Calculated properties

K2HgSe2 (#72) by r²SCAN+rVV10 -> total magnetic moment per atom 0.00 μ_B/atom
CuGaF6 (R-3) by r²SCAN -> total magnetic moment per atom 0.00 μ_B/atom
Hg2P2Se6 (#15) by HSE06+D3 -> total magnetic moment per atom 0.00 μ_B/atom
MoKrI3 (#194) by HSE06+D3 -> total magnetic moment per atom 0.00 μ_B/atom
Fe3Co4Si (#129) by r²SCAN -> total magnetic moment per atom 1.95 μ_B/atom
Mn5SiC (#63) by r²SCAN -> total magnetic moment per atom 0.76 μ_B/atom; vs experiment: Mn5SiC (Cmc21): net moment 0.3 μB/atom (at 3 K, by magnetisation measurements, on a powder)
anti-PbCl2-type Cs2S by r²SCAN -> total magnetic moment per atom 0.00 μ_B/atom
CaIr3B2 (#191) by r²SCAN -> total magnetic moment per atom 0.00 μ_B/atom
Ba3Nb2O8 (#8) by r²SCAN+rVV10 -> total magnetic moment per atom 0.00 μ_B/atom
Sr3Co2W2O12 (#115) by r²SCAN -> total magnetic moment per atom 0.00 μ_B/atom
CuAl2PN4 (#121) by r²SCAN -> total magnetic moment per atom 0.00 μ_B/atom
Zn2Be5Mn3S10 (#156) by r²SCAN+rVV10 -> total magnetic moment per atom 0.00 μ_B/atom
La3SbO4(OH) (#160) by r²SCAN+rVV10 -> total magnetic moment per atom 0.00 μ_B/atom
nevskite (BiSe) by r²SCAN+rVV10 -> total magnetic moment per atom 0.00 μ_B/atom
Sc2Ir5AlB2 (#127) by GGA-PBE -> total magnetic moment per atom 0.00 μ_B/atom
Lu2Sc2Zr3O12 (#1) by r²SCAN -> total magnetic moment per atom 0.00 μ_B/atom